Calculated properties

We ran PBEsol on lithium ferrophosphate (LiFePO4) (Pnma) (remark: of the electrons alone, at long wavelengths) and found that its index of refraction (n) is 2.11 and its optical birefringence is 0.218. In experiments on it, the refractive index is 1.7 (triphylite, at 589 nm, middle principal value) and the size of the birefringence is 0.008 (triphylite).

We ran HSE06 on BaCuB2O5 (C2) (on the r2SCAN structure) (remark: on the structure from r²SCAN, of the electrons alone, at long wavelengths) and found that its index of refraction (n) is 1.71 and its optical birefringence is 0.180.

When bixbyite indium sesquioxide (Ia-3) is calculated with r2SCAN+D3 (remark: of the electrons alone, at long wavelengths), the index of refraction (n) is 2.07 and the optical birefringence is 0.000. Experiment gives it a refractive index of 2.093 (cubic, at 589 nm).

We ran revPBE+D3 on rock-salt MgS (Fm-3m) (remark: of the electrons alone, at long wavelengths) and found that its index of refraction (n) is 2.31 and its optical birefringence is 0.000. Experiment gives it a refractive index of 2.271 (B1, at 589 nm).

When β-CdP2 (P43212) is calculated with PBE+D3 (remark: of the electrons alone, at long wavelengths), the index of refraction (n) is 3.15 and the optical birefringence is 0.0920. Experiment gives CdP2 (P43212) a refractive index of 3.281 (single crystal, at 632.8 nm, along c, 293 K).

We ran BLYP on cubic BZO (Pm-3m) (remark: of the electrons alone, at long wavelengths) and found that its index of refraction (n) is 2.18 and its optical birefringence is 0.000.

When orthoferrite TbFeO3 is calculated with RPBE (remark: of the electrons alone, at long wavelengths), the index of refraction (n) is 3.14 and the optical birefringence is 0.150.

We ran PBE0 on bismuth niobate (BiNbO4) (Pnna) (remark: of the electrons alone, at long wavelengths) and found that its index of refraction (n) is 2.25 and its optical birefringence is 0.0563.

We ran revPBE+D3 on Bi2MoO6 (P21/c) (remark: D3 may have made this false; of the electrons alone, at long wavelengths) and found that its index of refraction (n) is 2.37 and its optical birefringence is 0.0437.

We ran HSEsol on magnesium thiogallate (MgGa2S4) (C2/c) (remark: of the electrons alone, at long wavelengths) and found that its index of refraction (n) is 2.26 and its optical birefringence is 0.0697.

We ran HSE06 on Sr2CuO2Br2 (I4/mmm) (lattice parameters and atomic positions from r2SCAN+D3) (remark: on the structure from r²SCAN+D3, of the electrons alone, at long wavelengths) and found that its index of refraction (n) is 1.99 and its optical birefringence is 0.123.

When Ca3ZrSi2O9 (P21/c) is calculated with B3LYP (remark: of the electrons alone, at long wavelengths), the index of refraction (n) is 1.72 and the optical birefringence is 0.0291. In the lab, it shows a refractive index of 1.658 (baghdadite, single crystal, at 589 nm, middle principal value, natural, about 11% Ti on Zr site).

When rock-salt SrO (Fm-3m) is calculated with PBE+D3 (remark: of the electrons alone, at long wavelengths), the index of refraction (n) is 1.95 and the optical birefringence is 0.000. In the lab, it shows a refractive index of 1.87 (at 589.3 nm, 293 K).

We ran BLYP on rock-salt barium selenide (remark: of the electrons alone, at long wavelengths) and found that its index of refraction (n) is 2.22 and its optical birefringence is 0.000. When it is measured, the refractive index is 2.268 (cubic, at 589 nm, 298 K).

When MgAl2O4 spinel (Fd-3m) is calculated with BLYP (remark: of the electrons alone, at long wavelengths), the index of refraction (n) is 1.74 and the optical birefringence is 0.000. When MgAl2O4 (Fd-3m) is measured, the refractive index is 1.715 (spinel, typical value, natural gem).

When alpha-cesium chloride (Pm-3m) is calculated with RPBE (remark: of the electrons alone, at long wavelengths), the index of refraction (n) is 1.58 and the optical birefringence is 0.000. Experiment gives it a refractive index of 1.6418 (at 589 nm).

We ran PBE0 on cubic sodium chlorate (remark: of the electrons alone, at long wavelengths) and found that its index of refraction (n) is 1.48 and its optical birefringence is 0.000. As measured, it has a refractive index of 1.515 (cubic, at 589 nm, 293 K).

We ran HSEsol on langasite-type catangasite (remark: of the electrons alone, at long wavelengths) and found that its index of refraction (n) is 1.78 and its optical birefringence is 0.0603.

We ran LDA on alpha-germanium monoselenide (Pnma) (remark: of the electrons alone, at long wavelengths) and found that its index of refraction (n) is 4.71 and its optical birefringence is 0.291. In experiments on GeSe (Pnma), the refractive index is 4.25 (at 589 nm).

We ran r2SCAN0 on strontium thiogallate (SrGa2S4) (Fddd) (remark: of the electrons alone, at long wavelengths) and found that its index of refraction (n) is 2.12 and its optical birefringence is 0.189.

When perovskite rubidium cobalt fluoride is calculated with PBE+D3 (remark: of the electrons alone, at long wavelengths), the index of refraction (n) is 1.77 and the optical birefringence is 0.000. Experiment gives it a refractive index of 1.504 (powder, at 589 nm, grain immersion).

When beryllonite (sodium beryllium phosphate) is calculated with RPBE (remark: of the electrons alone, at long wavelengths), the index of refraction (n) is 1.57 and the optical birefringence is 0.00959. Experiment gives it a refractive index of 1.558 (beryllonite, at 589 nm, monoclinic mineral) and a size of the birefringence of 0.009 (beryllonite, single crystal, at 589 nm).

We ran r2SCAN on barium magnesium fluoride (BaMgF4) (Cmc21) (r2SCAN+rVV10 optimized structure) (remark: of the electrons alone, at long wavelengths) and found that its index of refraction (n) is 1.50 and its optical birefringence is 0.0267. In the lab, it shows a refractive index of 1.4705 (single crystal, at 480.125 nm, middle principal value, 295 K).

When TbMnO3 (Pnma) (on the r2SCAN+U structure) is calculated with r2SCAN+U with independent particles and HSE06's gap (remark: at long wavelengths), the index of refraction (n) is 2.24 and the optical birefringence is 0.126.

We ran r2SCAN0 on double perovskite strontium aluminum niobate (remark: of the electrons alone, at long wavelengths) and found that its index of refraction (n) is 1.96 and its optical birefringence is 0.000.

We ran r2SCAN on BiMg2VO6 (Pnma) (structure relaxed with r2SCAN+D4) (remark: of the electrons alone, at long wavelengths) and found that its index of refraction (n) is 1.95 and its optical birefringence is 0.144.

We ran PBE+D3 on rock-salt sodium fluoride (Fm-3m) (remark: of the electrons alone, at long wavelengths) and found that its index of refraction (n) is 1.37 and its optical birefringence is 0.000. Experiment gives it a refractive index of 1.326 (single crystal, at 589 nm, 298 K).

We ran r2SCAN+rVV10 with independent particles and HSE06's gap on orthorhombic I (Cmce) (on the r2SCAN+rVV10 structure) (remark: at long wavelengths) and found that its index of refraction (n) is 3.14 and its optical birefringence is 2.17. Experiment gives it a refractive index of 3.34 (at 1800 nm).

We ran r2SCAN on livingstonite HgSb4S8 (r2SCAN+rVV10 optimized structure) (remark: of the electrons alone, at long wavelengths) and found that its index of refraction (n) is 3.20 and its optical birefringence is 0.653.

We ran r2SCAN+D3 on Sr5Nb4O15 (P-3c1) (remark: of the electrons alone, at long wavelengths) and found that its index of refraction (n) is 2.12 and its optical birefringence is 0.139.

We ran BLYP on montebrasite (LiAl(PO4)(OH)) (remark: of the electrons alone, at long wavelengths) and found that its index of refraction (n) is 1.64 and its optical birefringence is 0.0312. When LiAl(PO4)(OH) (P-1) is measured, the refractive index is 1.623 (montebrasite, at 589 nm, middle principal value).

We ran PBE+U on spinel MnFe2O4 (Fd-3m) (remark: of the electrons alone, at long wavelengths) and found that its index of refraction (n) is 2.53 and its optical birefringence is 0.000. When it is measured, the refractive index is 2.3 (jacobsite, at 589 nm).